Simulation summary

[LDA] YSc2N3 (Cmcm), -2.25% uniaxial strain along [010], other dimensions held: hole eff. mass (directional harmonic avg.) = 0.337 m0
[GGA-PBE] SrZrZn6Ge3 (P-6) (remark: doubtful: it includes the strain energy of another functional's geometry): formation energy per atom = -0.24 eV per atom
[GGA-PBEsol] Hf3GeO8 (Cmmm): calculated band-gap energy = 1.39 eV
[MACE-MPA-0+D3(BJ) (machine-learned potential)] AlB5N6 (R32), +2% biaxial strain in the (0001) plane: average volume per atom = 9.6 Å³ per atom
[SevenNet-0 (machine-learned potential)] MgZnSiO4 (Imma): formation energy per atom = -2.37 eV per atom
[LDA] MgCdTe2 (P4/mmm), -1.5% uniaxial strain along [001], other dimensions held: mean nearest-neighbor separation = 2.910 Å, shortest Mg–neighbor distance in the first coordination shell = 2.910 Å, first-shell Mg bond distance (max.) = 2.951 Å
[HSE06@PBE] B3 AlSb: calculated direct gap E_g,dir = 1.934 eV; vs expt.: smallest direct gap = 2.3 eV
[rev-vdW-DF2] GeSb2S4 (R3m): unit-cell parameter a = 3.864 Å, unit-cell edge length c = 37.70 Å, density = 4.541 g/cc, mean nearest-neighbor separation = 2.660 Å, shortest Ge nearest-neighbor distance = 2.522 Å
[r²SCAN] CoFe (Cmmm) (remark: doubtful: it includes the strain energy of another functional's geometry): formation energy per atom = -0.13 eV per atom
[GGA-PBEsol] In3AlP2As2 (R3m): calculated direct gap E_g,dir = 0.305 eV
[PET-OMAD-S+D3(BJ) (machine-learned potential)] InGaSeTe (Cm): incompressibility = 33 GPa
[rigid-ion Morse (force field)] TiSiO4 (F-43m): average volume per atom = 20.0 Å³ per atom
[GGA-PBE] WMo (Cmmm), -1% biaxial strain in the (010) plane (remark: without LO-TO splitting): ω_max(Γ) = 249 1/cm
[PET-MAD-S 1.6 (machine-learned potential)] cubic K2SnCl6 (Fm-3m), +0.75% biaxial strain in the (001) plane: softest optical mode frequency at q = 0 (negative if unstable) = -44.28 1/cm
[GGA-PBEsol] MnSn2 (I4/mcm), -2.25% biaxial strain in the (100) plane, other dimensions held (remark: doubtful): strain-induced change in total energy = 16.15 meV atom⁻¹
[GGA-PBEsol] CdHg2Zn2Te5 (Imm2), +2.25% uniaxial strain along [100], other dimensions held: strain-induced change in total energy = 3.440 meV atom⁻¹, applied uniaxial stress (σ > 0 for tension) = 1.516 GPa